crystal; symmetry; system; experimental value; functional; remark; result
CuAl2; P4/mmm; -; CuAl2 (θ, I4/mcm): formation enthalpy -40.2 kJ/mol; LDA; -; formation energy -0.05 eV per atom
rutile-type WO2; -; -; -; LDA; -; density of states within about 0.2 eV of the Fermi level 0.247 states/eV per atom
InAlGa2As4; Cm; -; -; MACE-MPA-0 (machine-learned potential); -; volume 25.2 Å³ per atom
Ga2MnS4; I-4; -; -; PBE; -; formation energy -0.66 eV per atom
GaAl2K; F-43m; with the lattice vectors of KIn2Ga; -; PBEsol; doubtful; elastic constant C44 -87.59 GPa
ScGaSi2O7; C2; -; -; PBE; -; formation energy -2.71 eV per atom
NbSc2BaO6; R32; -; -; PBE; -; "density 5.037 g/cm³; mean distance to the nearest neighbour 2.030 Å; lattice constant a 5.757 Å; lattice constant c 14.34 Å; mean distance from the Ba site to its 3 nearest neighbours 2.523 Å"
CdS; P-6m2; -; CdS (P63mc): density 4.82 g/cm³ (300 K); PBE+D3(BJ); -; "density 5.873 g/cm³; mean distance to the nearest neighbour 2.742 Å; lattice constant a 3.721 Å; lattice constant c 3.407 Å; shortest distance from Cd to another atom 2.742 Å"
AlGa2InSb4; Pmm2; -; -; PET-OMat-S (machine-learned potential); without LO-TO splitting; highest zone-center phonon frequency 311 cm⁻¹
K4TeO5; P-1; -; -; PBE; doubtful: it includes the strain energy of another functional's geometry; formation energy -1.28 eV per atom
LuF3; P-3m1; -2.4% uniaxial strain parallel to [0001]; unstrained LuF3 (Pnma): highest zone-centre phonon 528 cm⁻¹ (295 K, polarized Raman); SevenNet-0 (machine-learned potential); without LO-TO splitting; highest zone-center phonon frequency 480 cm⁻¹
NaLiNb2O6; R3; +2% biaxial strain in the (0001) plane; -; PBEsol; -; "lattice constant a 5.442 Å; lattice constant c 13.65 Å; density 4.435 g/cm³; mean distance to the nearest neighbour 1.966 Å; shortest distance from Na to its first shell of neighbours 2.363 Å; longest distance from Na to its first shell of neighbours 2.533 Å"
MoSSe; -; two-dimensional crystal, with the lattice vectors of GeSSe; -; PW91; doubtful; density of states within about 0.2 eV of the Fermi level 0.454 states/eV per atom
TaPb2YO6; Amm2; -; -; PBEsol; -; hole mass (harmonic mean over directions) 0.744 m_e
Hf3N2O3; Cmcm; -; -; PBE0@PBE; -; calculated band gap 5.42 eV
ZrLi5NAs2; P4/mmm; -; -; PBEsol; -; volume 14.9 Å³ per atom
MnTc3Ti2; Cmcm; -; -; PBE; -; net magnetic moment 0.00 μB per atom
Ge3Sn3N8; P-6; -; -; MACE-MPA-0 (machine-learned potential); -; formation energy 0.09 eV per atom
D022 Al3Mo; -; -; Al3Mo (Cm): volume 15.11 Å³/atom (diffraction); PET-MAD-S 1.6 (machine-learned potential); -; volume 14.8 Å³ per atom
TiZr3S8; Amm2; -; -; HSEsol; -; calculated band gap 1.23 eV
OsLiGe2O6; Fm-3m; -; -; PBEsol; -; formation energy -0.95 eV per atom
SnTiCd2O6; R3; biaxially strained by +2% in the (0001) plane, cell otherwise fixed; -; PBEsol; doubtful; "hole mass (harmonic mean over directions) 1.423 m_e; energy relative to the unstrained cell 11.61 meV/atom"
high quartz (SiO2); -; external pressure of 5 GPa; -; LDA; doubtful; hole mass (harmonic mean over directions) 2.187 m_e
wurtzite LiCl; -; external pressure of 1 GPa; LiCl (Fm-3m) at ambient pressure: volume 17.00 Å³/atom (diffraction); PBE; -; volume 20.1 Å³ per atom
Pt2V3Re3; P-6m2; with the lattice vectors of Re3Mn3Pt2; -; PBEsol; -; density of states within about 0.2 eV of the Fermi level 1.100 states/eV per atom
Mo; Im-3m; -; -; WC; -; "density of states within about 0.2 eV of the Fermi level 0.633 states/eV per atom; mean Fermi velocity 7.833 10⁵ m/s"
SnO; -; two-dimensional crystal, +4.8% uniaxial strain along the shortest lattice vector, other dimensions fixed; -; HSEsol; -; electron affinity 2.35 eV
AlInO3; R3c; -; -; HSE06@PBE; -; calculated band gap 4.28 eV
NbNiO3; P1; -; -; r²SCAN; -; net magnetic moment 0.20 μB per atom
SrBaSi4; I-4m2; (001) biaxial strain, ε = -0.75%; -; PBEsol; -; calculated band gap 0.00 eV
MoSeTe; R3m; +1.5% shear strain between [1-100] and [0001]; -; LDA; doubtful; mean electron effective mass 0.52 electron masses
GaGeN2; P6_3/mmc; -; -; PBEsol; -; calculated band gap 0.00 eV